MS2 gives SiSn [P-3m1] (remark: doubtful) a density of states within about 0.2 eV of the Fermi level of 0.215 states/eV per atom.
GGA-PBEsol gives Cr₃Te₄ [C2/m, no. 12] a density of states within about 0.2 eV of the Fermi level of 0.350 states/eV per atom, a spin polarisation near the Fermi level of 86.95 % and a largest spin moment on one atom of 3.462 μB. When it is measured, the ordered moment is 2.68 μB (monoclinic, single crystal, for Cr, 3 K, field-dependent magnetization M(H)).
GGA-PBE predicts that ordered Hf₀.₇₅Zr₀.₂₅N [C2/m, no. 12] has a density of states within about 0.2 eV of the Fermi level of 0.319 states/eV per atom.
PBE+D3 predicts that ordered CdS₀.₇₅Se₀.₂₅ [C2/m, no. 12] (-1% (001) biaxial strain) has a density of states within about 0.2 eV of the Fermi level of 0.062 states/eV per atom.
revPBE predicts that Cu₃Au [Pm3̄m, no. 221] (using the Ag₃Au cell parameters) has a density of states within about 0.2 eV of the Fermi level of 0.374 states/eV per atom.
r²SCAN+rVV10 predicts that Sr2PtO2S2 [Imm2] (at 6 GPa) (remark: doubtful) has a density of states within about 0.2 eV of the Fermi level of 0.062 states/eV per atom.
optB88-vdW predicts that BN [P6̄m2, no. 187] has a density of states within about 0.2 eV of the Fermi level of 0.227 states/eV per atom, a mean Fermi velocity of 8.520 10⁵ m/s and an energy relative to the P63/mmc structure of 2566 meV/atom.
GGA-PBE predicts that RuNiTi2 [P4/mmm] has a density of states within about 0.2 eV of the Fermi level of 1.043 states/eV per atom and a mean Fermi velocity of 2.863 10⁵ m/s.
GGA-PBE gives an ultrathin sheet of ordered HfS₀.₅SeTe₀.₅ (ε_biax = +0.8% in plane) (remark: doubtful) a density of states within about 0.2 eV of the Fermi level of 0.089 states/eV per atom.
WC gives VNbCN [R3m] (-1.6% biaxial strain in the (0001) plane) a density of states within about 0.2 eV of the Fermi level of 0.418 states/eV per atom and a mean Fermi velocity of 4.736 10⁵ m/s.
rev-vdW-DF2 predicts that MgCu3S4 [P4mm] has a density of states within about 0.2 eV of the Fermi level of 0.338 states/eV per atom.
GGA-PBEsol predicts that L12 Ag₃Au [Pm3̄m, no. 221] has a density of states within about 0.2 eV of the Fermi level of 0.276 states/eV per atom.
DFT-LDA predicts that LaNbS4 [Cm] (remark: doubtful) has a density of states within about 0.2 eV of the Fermi level of 0.324 states/eV per atom.
GGA-PBEsol gives an ultrathin sheet of ZrPtSe₃Te (ε_biax = -2% in plane) a density of states within about 0.2 eV of the Fermi level of 0.296 states/eV per atom, an energy relative to the unstrained cell of 7.690 meV/atom and a mean in-plane stress, positive in tension of -1.524 N/m.
DFT-LDA gives Hf₂ZrBC₂ [P3m1, no. 156] (+2% axial strain in the [0001] direction) a density of states within about 0.2 eV of the Fermi level of 0.232 states/eV per atom.
GGA-PBEsol predicts that TaSi3C2Ge2 [P3m1] has a density of states within about 0.2 eV of the Fermi level of 0.428 states/eV per atom.
GGA-PBE gives GaNi3 [Pm-3m] a density of states within about 0.2 eV of the Fermi level of 0.901 states/eV per atom, a mean Fermi velocity of 2.389 10⁵ m/s, a spin polarisation near the Fermi level of -40.24 % and a largest spin moment on one atom of 0.266 μB.
revTPSS predicts that TiW₃ [R3̄m, no. 166] has a density of states within about 0.2 eV of the Fermi level of 0.857 states/eV per atom and a mean Fermi velocity of 4.796 10⁵ m/s.
GGA-PBEsol predicts that Pt3PdGeSi3 [Pm] has a density of states within about 0.2 eV of the Fermi level of 0.249 states/eV per atom.
r²SCAN+rVV10 predicts that MoB₂ [P6₃/mmc, no. 194] has a density of states within about 0.2 eV of the Fermi level of 0.189 states/eV per atom.
r²SCAN gives ordered Ga₀.₅Al₀.₅BN₂ [P3m1, no. 156] a density of states within about 0.2 eV of the Fermi level of 0.157 states/eV per atom.
LAK gives W₄Ti [R3̄m, no. 166] a density of states within about 0.2 eV of the Fermi level of 0.452 states/eV per atom.
DFT-LDA gives MoC [F4̄3m, no. 216] a density of states within about 0.2 eV of the Fermi level of 0.575 states/eV per atom and a mean Fermi velocity of 3.933 10⁵ m/s.
GGA-PBE gives ordered Zr₀.₅Ti₀.₅Si₂ [F222, no. 22] (+0.8% axial strain in the [010] direction) a density of states within about 0.2 eV of the Fermi level of 0.359 states/eV per atom, an energy relative to the unstrained cell of 0.683 meV/atom and a uniaxial stress, positive in tension of 2.076 GPa.
r²SCAN gives B₂NAs [P3̄m1, no. 164] (using the B₂NP cell parameters) a density of states within about 0.2 eV of the Fermi level of 0.241 states/eV per atom and a mean Fermi velocity of 11.18 10⁵ m/s.
r²SCAN gives MnCoFe₆ [Pmm2, no. 25] a density of states within about 0.2 eV of the Fermi level of 1.154 states/eV per atom.
PW91 predicts that HfTi2VSi4 [Pmm2] has a density of states within about 0.2 eV of the Fermi level of 0.549 states/eV per atom.
rSCAN gives IrWO5 [Amm2] (+1.6% biaxial strain in the (001) plane) a density of states within about 0.2 eV of the Fermi level of 0.263 states/eV per atom, an energy relative to the unstrained cell of 12.14 meV/atom and a mean in-plane stress, positive in tension of 9.218 GPa.
DFT-LDA predicts that L12 LaPd₃ [Pm3̄m, no. 221] (remark: doubtful) has a density of states within about 0.2 eV of the Fermi level of 0.257 states/eV per atom.
revPBE gives TaSiC₂ [P6₃mc, no. 186] a density of states within about 0.2 eV of the Fermi level of 0.335 states/eV per atom.
GGA-PBE predicts that RhPtP₂F₂ [P3m1, no. 156] (pressurized to 1.5 GPa) has a density of states within about 0.2 eV of the Fermi level of 0.383 states/eV per atom.
GGA-PBE gives HfN [P6₃/mmc, no. 194] (initialized in the NiAs-type phase) a density of states within about 0.2 eV of the Fermi level of 0.358 states/eV per atom.